{"formula": "ordered MoS0.5SeTe0.5", "sg": "P3m1, No. 156", "xc": "evGW@r²SCAN", "calculated minimum direct band gap [eV]": 1.190}
{"formula": "K4NiPdS4", "sg": "C2/m, No. 12", "case": "biaxially strained by -2.4% in the (001) plane", "xc": "HSE06", "calculated minimum direct band gap [eV]": 2.853, "strain energy [meV atom⁻¹]": 5.748, "average in-plane normal stress (+ tensile, − compressive) [GPa]": -1.592}
{"formula": "MgHgZn2Te4", "sg": "Amm2", "case": "-2% biaxial strain in the (010) plane", "xc": "HSE06", "calculated minimum direct band gap [eV]": 1.382, "strain energy [meV atom⁻¹]": 6.499, "average in-plane normal stress (+ tensile, − compressive) [GPa]": -1.613}
{"formula": "Ag2ZnSiSe2Te2", "sg": "C2, No. 5", "xc": "HSE06", "calculated minimum direct band gap [eV]": 1.217}
{"formula": "CaPbTeO6", "sg": "P312, No. 149", "case": "lattice fixed to that of SrPbTeO6", "xc": "TASK", "calculated minimum direct band gap [eV]": 2.881}
{"formula": "Sr2SnO4", "sg": "P21/c", "xc": "PBEsol", "calculated minimum direct band gap [eV]": 2.390, "experiment": "Sr2SnO4 (Cmce): optical gap = 4.6 eV (roughly, at an unstated temperature, by optical absorption)"}
{"formula": "In2Al10AsP7Sb4", "sg": "Cm, No. 8", "xc": "r²SCAN", "calculated minimum direct band gap [eV]": 0.500}
{"formula": "BaSr3O4", "sg": "Pm-3m", "xc": "GW (G0W0 from r²SCAN)", "calculated minimum direct band gap [eV]": 4.214}
{"formula": "C2H5NO2", "sg": "P3_1, No. 144", "case": "pressure: 4 GPa", "xc": "rVV10", "calculated minimum direct band gap [eV]": 4.768, "experiment": "C2H5NO2 (P31) at ambient pressure: optical gap = 4.86 eV (UV-vis transmission)"}
{"formula": "BaNaAlF6", "sg": "P312, No. 149", "case": "pressure: 1.5 GPa", "xc": "mTASK", "calculated minimum direct band gap [eV]": 11.62}
{"formula": "YSc4InN6", "sg": "P3m1", "xc": "GW (G0W0 from HSE06)", "calculated minimum direct band gap [eV]": 2.338}
{"formula": "ZnHg2S2Se", "sg": "C2, No. 5", "xc": "AK13", "calculated minimum direct band gap [eV]": 1.837}
{"formula": "C6H11NO2", "sg": "P-1, No. 2", "case": "[010] axis strained by +1.5%, remaining dimensions unchanged", "xc": "r²SCANh", "remark": "doubtful: a label or description may not fit the structure that was computed", "calculated minimum direct band gap [eV]": 6.268}
{"formula": "Mg5ZnSe3Te3", "sg": "P3m1, No. 156", "case": "+1.5% equibiaxial strain in (11-20), other strain components zero", "xc": "HSE06", "calculated minimum direct band gap [eV]": 2.367, "harmonic mean of the directional hole effective masses [m_0]": 0.407, "strain energy [meV atom⁻¹]": 3.865, "average in-plane normal stress (+ tensile, − compressive) [GPa]": 1.418}
{"formula": "ordered Cd0.25Zn0.75O", "sg": "P-4m2, No. 115", "case": "-2.25% equibiaxial strain in (001), other strain components zero", "xc": "rSCAN", "calculated minimum direct band gap [eV]": 0.660, "experiment": "Cd0.25Zn0.75O (alloy, P63mc): band gap = 2.46 eV (film, near-band-edge luminescence)"}
{"formula": "TiSeS4", "sg": "P2/m", "case": "-3.6% biaxial strain in the (100) plane", "xc": "r²SCAN0", "calculated minimum direct band gap [eV]": 1.844, "optical transition energy (median) [eV]": 4.409}
{"formula": "Ge2Sn3S2Se8", "sg": "P3m1", "case": "on the lattice of Zr2Sn3S2Se8", "xc": "HSE06+D3", "calculated minimum direct band gap [eV]": 1.036}
{"formula": "InGeTe3", "sg": "P-31m, No. 162", "xc": "HSE06", "calculated minimum direct band gap [eV]": 1.189}
{"formula": "C18H8N4O2", "sg": "C2/m, No. 12", "case": "pressure: 1 GPa", "xc": "HISS", "calculated minimum direct band gap [eV]": 3.027}
{"formula": "C9H5N", "sg": "P-1, No. 2", "case": "pressure: 1.5 GPa", "xc": "GW (G0W0 from r²SCAN)", "calculated minimum direct band gap [eV]": 5.036}
{"formula": "FeNb2S6", "sg": "Cm, No. 8", "case": "uniaxial [010] strain of -1.6%", "xc": "DSH", "calculated minimum direct band gap [eV]": 1.999}
{"formula": "ordered HgS0.75Se0.25", "sg": "P-4m2, No. 115", "xc": "HSE06", "calculated minimum direct band gap [eV]": 0.277}
{"formula": "Cd4MgBeSe4Te2", "sg": "Pmm2", "case": "at 3 GPa", "xc": "DD-r²SCANH", "calculated minimum direct band gap [eV]": 2.244}
{"formula": "ordered Cd0.25Hg0.25Zn0.5Te", "sg": "Pm, No. 6", "case": "biaxially strained by -1.2% in the (001) plane", "xc": "HSE06", "calculated minimum direct band gap [eV]": 1.265, "harmonic mean of the directional hole effective masses [m_0]": 0.231, "strain energy [meV atom⁻¹]": 2.469, "average in-plane normal stress (+ tensile, − compressive) [GPa]": -0.938}
{"formula": "Tl2SnSeTe", "sg": "P2_1/m, No. 11", "case": "lattice fixed to that of K2SnSeTe", "xc": "HSE06", "calculated minimum direct band gap [eV]": 0.913, "optical transition energy (median) [eV]": 3.271}
{"formula": "Cd4SnSiO8", "sg": "P2/m", "case": "at 3 GPa", "xc": "HSE06@PBE", "calculated minimum direct band gap [eV]": 2.360}
{"formula": "K3AuS2", "sg": "R32, No. 155", "xc": "HSE12s", "calculated minimum direct band gap [eV]": 2.642, "harmonic mean of the directional hole effective masses [m_0]": 2.223}
{"formula": "C3H12GaN", "sg": "R3m, No. 160", "case": "pressure: 6 GPa", "xc": "r²SCAN+D4", "calculated minimum direct band gap [eV]": 6.070}
{"formula": "MoCl6", "sg": "P-31m, No. 162", "case": "pressure: 2 GPa", "xc": "HSE06+D3", "calculated minimum direct band gap [eV]": 1.759}
{"formula": "K5CuO2Te", "sg": "P4/mmm, No. 123", "xc": "HSE06", "calculated minimum direct band gap [eV]": 2.597}
{"formula": "InBN2", "sg": "P3m1", "xc": "DD-PBE0", "calculated minimum direct band gap [eV]": 1.660}
{"formula": "2H-CuAlO2", "sg": "P63/mmc", "case": "+2.4% uniaxial strain along [11-20], other dimensions held", "xc": "DD-r²SCANH", "calculated minimum direct band gap [eV]": 4.324}